Computed values

Q: What does DFT (LDA) give for CoNiPt2Si4 in Pm?
A: The formation energy is -0.70 eV per atom.

Q: What does DFT-PBE give for Mn4Mo6Ru5 in P42/mnm?
A: The largest spin moment on one atom is 2.800 μB.

Q: What does DFT-r2SCAN give for Rh2O3(II)-type In2O3 (+1.5% (001) biaxial strain, out-of-plane dimension fixed)?
A: The mean electron effective mass is 0.16 electron masses.
Experimentally, unstrained In2O3 (Ia-3) has an electron mass of 0.3 m_e (crystalline).

Q: What does WC give for CuNaS in P4/nmm (+3% (001) biaxial strain, out-of-plane dimension fixed)?
A: The calculated band gap is 0.18 eV.

Task: estimate the DFT-r2SCAN result for C2SiTi in Cm (remark: doubtful: it includes the strain energy of another functional's geometry).
Answer: formation energy -0.26 eV per atom

Task: estimate the DFT-PBEsol result for CdHgSe2 in R3m.
Answer: density 6.852 g/cm³, mean distance to the nearest neighbour 2.640 Å, lattice constant a 4.325 Å, lattice constant c 21.14 Å and mean distance from the Se site to its 4 nearest neighbours 2.646 Å

Task: estimate the DFT-PBEsol result for C2GeRe4SiY2 in Amm2 (pressurized to 12 GPa).
Answer: volume 14.8 Å³ per atom

Q: What does DFT-PBEsol give for CSn in P63mc (pressurized to 16 GPa)?
A: The volume is 14.5 Å³ per atom.

Q: What does DFT-PBE give for Ge2SSe in R-3m (pressurized to 6 GPa) (remark: without LO-TO splitting)?
A: The highest zone-center phonon frequency is 213 cm⁻¹.

Task: estimate the SevenNet-0 (machine-learned potential) result for O4PbS in Pmn21.
Answer: shear modulus (Hill average) 16.86 GPa, Young's modulus (Hill average) 44.07 GPa, Poisson's ratio (Hill average) 0.307, longitudinal speed of sound in a polycrystal 3.363 km/s, transverse speed of sound in a polycrystal 1.776 km/s and elastic Debye temperature 236.1 K

Task: estimate the DFT-r2SCAN result for GeSi3 in P-4m2.
Answer: volume 20.7 Å³ per atom

Q: What does PET-OMAD-S (machine-learned potential) give for Ba2S6TiV in P-3m1 (uniaxially strained by -0.75% along [11-20])?
A: The volume is 21.2 Å³ per atom.

Task: estimate the DFT (LDA) result for Si2Sr in I4/mmm.
Answer: density of states within about 0.2 eV of the Fermi level 0.440 states/eV per atom and mean Fermi velocity 5.154 10⁵ m/s

Q: What does rigid-ion Morse (force field) give for MgZn3O4 in P3m1 (+1% biaxial strain in the (0001) plane)?
A: The volume is 11.8 Å³ per atom.

Q: What does DFT (LDA) give for PtSb in F-43m?
A: The density of states within about 0.2 eV of the Fermi level is 0.703 states/eV per atom and the mean Fermi velocity is 7.861 10⁵ m/s.

Q: What does DFT-PBEsol give for Mn3Pt in P-4m2 ((001) biaxial strain, ε = -2.25%)?
A: The lattice constant a is 3.578 Å, the lattice constant c is 3.832 Å, the density is 12.19 g/cm³, the mean distance to the nearest neighbour is 2.532 Å, the shortest distance from Mn to its first shell of neighbours is 2.530 Å and the longest distance from Mn to its first shell of neighbours is 2.679 Å.

Task: estimate the WC result for Rh2TiZn in Fm-3m.
Answer: mean Fermi velocity 4.523 10⁵ m/s

Task: estimate the PET-OMAD-S (machine-learned potential) result for Al2Ga2N5Sc in R3m (pressurized to 5 GPa).
Answer: volume 11.3 Å³ per atom

Task: estimate the DFT-r2SCAN result for HfO9Sr3Ti2 in P4/mmm.
Answer: mean electron effective mass 0.69 electron masses

Task: estimate the DFT-r2SCAN result for N2PbTi in P4/nmm.
Answer: volume 14.4 Å³ per atom

Task: estimate the PET-MAD-S 1.6 (machine-learned potential) result for CuAu-type As2GaIn (uniaxially strained by -1.5% along [110]).
Answer: volume 25.4 Å³ per atom

Q: What does DFT-PBEsol give for Al2Au in I4/mcm (+2.25% (110) biaxial strain, out-of-plane dimension fixed)?
A: The density of states within about 0.2 eV of the Fermi level is 0.370 states/eV per atom, the energy relative to the unstrained cell is 12.55 meV/atom and the mean in-plane stress, positive in tension is 4.715 GPa.

Task: estimate the DFT-PBE result for AgTl in P4/mmm.
Answer: bulk modulus 40 GPa

Task: estimate the DFT (LDA) result for Co3Ni2Si10 in C2/m (remark: doubtful: it includes the strain energy of another functional's geometry).
Answer: formation energy -0.59 eV per atom

Task: estimate the DFT (LDA) result for TaMo5N6 in C2/m.
Answer: lattice constant a 14.68 Å, lattice constant b 2.830 Å, lattice constant c 5.635 Å, density 10.57 g/cm³, mean distance to the nearest neighbour 2.146 Å and β of the conventional cell 90.03 °

Task: estimate the MACE-MPA-0 (machine-learned potential) result for KLaO6Ru2 in I-42m.
Answer: lowest optical phonon at the zone centre (negative if imaginary) -75.79 cm⁻¹

Task: estimate the DFT (LDA) result for GeSi in P3m1.
Answer: lowest optical phonon at the zone centre (negative if imaginary) 57.74 cm⁻¹

Task: estimate the PBE0@PBE result for rock-salt BrNa in Fm-3m (uniaxially strained by +1% along [001]).
Answer: calculated smallest direct gap 5.937 eV
Experimentally, unstrained BrNa (Fm-3m) has a band gap of 7.1 eV.

Task: estimate the DFT-r2SCAN result for SiSn in P63mc.
Answer: bulk modulus 64 GPa

Task: estimate the PET-OMAD-S (machine-learned potential) result for GeSiTi2 in P2/m (+3% (001) biaxial strain, out-of-plane dimension fixed).
Answer: lowest optical phonon at the zone centre (negative if imaginary) 108.1 cm⁻¹

Task: estimate the PET-OMat-S (machine-learned potential) result for CHfN3Zr3 in Amm2.
Answer: shear modulus (Hill average) 145.2 GPa and Young's modulus (Hill average) 361.4 GPa

Q: What does DFT-PBE give for CrHf2N5Nb2 in I4/mmm ((001) biaxial strain, ε = -1.2%)?
A: The density of states within about 0.2 eV of the Fermi level is 0.410 states/eV per atom, the spin polarisation near the Fermi level is 15.99 % and the largest spin moment on one atom is 2.180 μB.